Computed values

compound; space group; system; theory; volume [Å³/atom]; measured
intermetallic TaIr4Al5; P4/mmm, no. 123; -; DFT (PBEsol); 14; -
HfBa2S2Se2; I4/mmm, no. 139; -1.2% biaxial strain in the (001) plane; r2SCAN meta-GGA; 28; -
LaHfAs (lanthanum hafnium arsenide); P4/nmm, no. 129; -; DFT (PBEsol); 24; -
HP3-SiS2; -; +0.75% uniaxial strain along [110]; HSE12s; 22; unstrained SiS2 (I-42d): volume 21.34 Å³/atom (diffraction)
PdTe (palladium telluride); Cmcm, no. 63; -; DFT (PBEsol); 22; PdTe (P63/mmc): volume 21.17 Å³/atom (diffraction)
NiPtGe; F-43m; -; DFT-LDA; 14; -
intermetallic LuIn2Al; P4/mmm, no. 123; -; PET-OMAD-S (machine-learned potential); 22; -
Ag4Tl2KRbTe4; C2/m, no. 12; -; r2SCAN meta-GGA; 32; -
Pt; R-3m, no. 166; -; r2SCAN meta-GGA; 15; Pt (Fm-3m): volume 15.08 Å³/atom (diffraction)
TaNbMo2C2 (tantalum niobium molybdenum carbide); P3m1, no. 156; -; r2SCAN meta-GGA; 13; -
intermetallic TiNbMo4; F-43m, no. 216; -; HSE06 hybrid DFT; 17; -
BaZnO2 (barium zinc oxide); Cmcm, no. 63; -1.5% biaxial strain in the (001) plane; DFT (PBEsol); 15; unstrained BaZnO2 (P3121): volume 17.00 Å³/atom (diffraction)
intermetallic TaVNbRu; Imma, no. 74; -; r2SCAN meta-GGA; 16; -
VTi3C4 (vanadium titanium carbide); Cmmm, no. 65; -; DFT (PBEsol); 10; -
Sb2CrO2S3; I4/mmm, no. 139; -; SevenNet-0 (machine-learned potential); 16; -
MgGeN2; I-42d, no. 122; at 9 GPa; PET-OMat-S (machine-learned potential); 11; -